Computed values

| Crystal | Symmetry | System | Theory | Remark | Result | measured |
|---|---|---|---|---|---|---|
| BaGe$_{3}$O$_{4}$ | P$\bar{6}$2c | - | r2SCAN | - | ρ$_{calc}$ 5.124 g cm⁻³; average nearest-neighbor distance 2.016 Å; cell parameter a 7.417 Å; cell parameter along the c axis 5.704 Å; average distance from the Ge site to its 3 nearest neighbors 1.937 Å | - |
| TaTiPtAl3 | P-3m1 | P-3m1 order with 25% unlike pairs | r2SCAN | - | ρ$_{calc}$ 9.049 g cm⁻³; average nearest-neighbor distance 2.634 Å | - |
| TaMnCoAl | F$\bar{4}$3m | (110) plane strained biaxially by +1.6% | HSE06 | - | ρ$_{calc}$ 10.26 g cm⁻³; average nearest-neighbor distance 2.544 Å; shortest Al–neighbor distance in the first coordination shell 2.542 Å; distance from Al to its farthest first-shell neighbor 2.591 Å; strain along the (110) plane normal -0.863 % | - |
| tetragonal UPd2Ga2 | I4/mmm, tetragonal | - | PBEsol | - | ρ$_{calc}$ 11.20 g cm⁻³; average nearest-neighbor distance 2.608 Å; cell parameter a 4.003 Å; cell parameter along the c axis 10.93 Å; average distance from the Ga site to its 5 nearest neighbors 2.493 Å | - |
| Ca$_{2}$YRuO$_{6}$ | C2/m | - | HSE06 | not the ground state | ρ$_{calc}$ 4.734 g cm⁻³; average nearest-neighbor distance 2.049 Å; cell parameter a 9.648 Å; unit-cell parameter b 5.690 Å; cell parameter along the c axis 5.650 Å; β angle of the conventional unit cell 124.1 deg | - |
| IrPtNi$_{4}$Si$_{6}$ | Pmm2 | - | PBEsol | - | ρ$_{calc}$ 8.890 g cm⁻³; average nearest-neighbor distance 2.330 Å; cell parameter a 3.151 Å; unit-cell parameter b 3.276 Å; cell parameter along the c axis 14.30 Å; average distance from the Ir site to its 6 nearest neighbors 2.426 Å | - |
| ZrSi5N8 | I-4 | - | PBEsol | - | ρ$_{calc}$ 3.872 g cm⁻³; average nearest-neighbor distance 1.759 Å; cell parameter a 6.687 Å; cell parameter along the c axis 6.592 Å; average distance from the Zr site to its 4 nearest neighbors 1.998 Å | - |
| Rh$_{5}$NiAl$_{6}$ | Cmmm | - | r2SCAN | - | ρ$_{calc}$ 7.816 g cm⁻³; average nearest-neighbor distance 2.547 Å; cell parameter a 4.199 Å; unit-cell parameter b 12.59 Å; cell parameter along the c axis 5.907 Å; average distance from the Ni site to its 14 nearest neighbors 2.721 Å | - |
| rhombohedral Ag2InBiI6 | R3, rhombohedral | - | PBEsol | - | ρ$_{calc}$ 5.532 g cm⁻³; average nearest-neighbor distance 2.915 Å; cell parameter a 7.673 Å; cell parameter along the c axis 22.98 Å; average distance from the Ag site to its 6 nearest neighbors 3.235 Å | - |
| Zn$_{8}$Ge | I4/mmm | - | r2SCAN | - | ρ$_{calc}$ 7.373 g cm⁻³; average nearest-neighbor distance 2.699 Å; cell parameter a 8.281 Å; cell parameter along the c axis 3.913 Å; average distance from the Zn site to its 12 nearest neighbors 2.758 Å | - |
| C$_{5}$As$_{4}$ | R3c | 6 GPa | r²SCAN+rVV10 | - | ρ$_{calc}$ 5.246 g cm⁻³; average nearest-neighbor distance 1.662 Å; shortest As–neighbor distance in the first coordination shell 1.807 Å; distance from As to its farthest first-shell neighbor 1.868 Å; relative volume variation -42.88 % | - |
| MnRu$_{8}$Pt$_{2}$Pd | Amm2 | - | r2SCAN | not the ground state | ρ$_{calc}$ 13.52 g cm⁻³; average nearest-neighbor distance 2.666 Å; cell parameter a 3.830 Å; unit-cell parameter b 5.383 Å; cell parameter along the c axis 16.21 Å; average distance from the Ru site to its 12 nearest neighbors 2.698 Å | - |
| U$_{2}$NiCdSn$_{2}$ | P$\bar{6}$m2 | - | PBEsol | - | ρ$_{calc}$ 11.93 g cm⁻³; average nearest-neighbor distance 2.733 Å; cell parameter a 4.892 Å; cell parameter along the c axis 5.939 Å; average distance from the Cd site to its 11 nearest neighbors 3.107 Å | - |
| PrNiO2 | P4/mmm | - | PBEsol | - | ρ$_{calc}$ 8.129 g cm⁻³; average nearest-neighbor distance 2.067 Å; cell parameter a 3.845 Å; cell parameter along the c axis 3.200 Å; average distance from the Pr site to its 8 nearest neighbors 2.501 Å | a = 3.94, c = 3.284 Å (infinite-layer tetragonal, 300 K, powder XRD) |
| Pt$_{4}$GeSe$_{5}$ | R$\bar{3}$m | - | r2SCAN | - | ρ$_{calc}$ 11.15 g cm⁻³; average nearest-neighbor distance 2.628 Å; cell parameter a 3.770 Å; cell parameter along the c axis 45.31 Å; average distance from the Se site to its 6 nearest neighbors 2.650 Å | - |
| Ba$_{2}$LaBiO$_{6}$ | R$\bar{3}$ | - | PBEsol | - | ρ$_{calc}$ 7.119 g cm⁻³; average nearest-neighbor distance 2.255 Å; cell parameter a 6.234 Å; cell parameter along the c axis 14.94 Å; average distance from the Ba site to its 6 nearest neighbors 2.847 Å | - |
| α-carbon monoxide | P2$_{1}$3 | under uniaxial strain of -3.6% in the [001] direction | HSE06+D3 | - | ρ$_{calc}$ 1.057 g cm⁻³; average nearest-neighbor distance 1.131 Å | unstrained CO (solid, P213): density 1.05 g/cm³ (corrected to 0 K) |
| Ba$_{6}$CdAu | I4/mmm | - | r2SCAN | - | ρ$_{calc}$ 4.749 g cm⁻³; average nearest-neighbor distance 3.700 Å; cell parameter a 5.938 Å; cell parameter along the c axis 22.47 Å; average distance from the Cd site to its 8 nearest neighbors 3.533 Å | - |
| Cs$_{3}$PSeS$_{2}$ | Cm | Cm ordered phase, 33% dissimilar pairs | r2SCAN | - | ρ$_{calc}$ 3.806 g cm⁻³; average nearest-neighbor distance 2.733 Å; cell parameter a 11.35 Å; unit-cell parameter b 11.03 Å; cell parameter along the c axis 7.998 Å; β angle of the conventional unit cell 92.91 deg | - |
| Au$_{8}$Pb$_{2}$Sb | C2/m | - | r2SCAN | - | ρ$_{calc}$ 15.00 g cm⁻³; average nearest-neighbor distance 2.833 Å; cell parameter a 7.821 Å; unit-cell parameter b 13.50 Å; cell parameter along the c axis 5.842 Å; β angle of the conventional unit cell 130.7 deg | - |
| LuI3O9 | P21/c | - | PBEsol | - | ρ$_{calc}$ 6.265 g cm⁻³; average nearest-neighbor distance 1.873 Å; cell parameter a 8.567 Å; unit-cell parameter b 5.912 Å; cell parameter along the c axis 16.11 Å; β angle of the conventional unit cell 114.6 deg | a = 8.641, b = 5.996 Å (single crystal, single-crystal X-ray diffraction, on the paper's own axes); LuI3O9 (phase not stated): density 6.12 g/cm³ (calculated X-ray density) |
| Zn$_{2}$Al$_{2}$SiGeO$_{8}$F$_{2}$ | C2 | - | HSE06 | - | ρ$_{calc}$ 4.556 g cm⁻³; average nearest-neighbor distance 1.767 Å; cell parameter a 5.913 Å; unit-cell parameter b 8.612 Å; cell parameter along the c axis 7.081 Å; β angle of the conventional unit cell 114.1 deg | - |
| FeNi$_{2}$Co$_{9}$N$_{3}$ | P$\bar{3}$m1 | - | r2SCAN | - | ρ$_{calc}$ 8.104 g cm⁻³; average nearest-neighbor distance 2.000 Å; cell parameter a 5.245 Å; cell parameter along the c axis 6.414 Å; average distance from the Ni site to its 12 nearest neighbors 2.628 Å | - |
| HfPtVS$_{6}$ | P$\bar{3}$1m | - | r²SCAN+D3(BJ) | - | ρ$_{calc}$ 5.742 g cm⁻³; average nearest-neighbor distance 2.409 Å; cell parameter a 5.961 Å; cell parameter along the c axis 11.60 Å | - |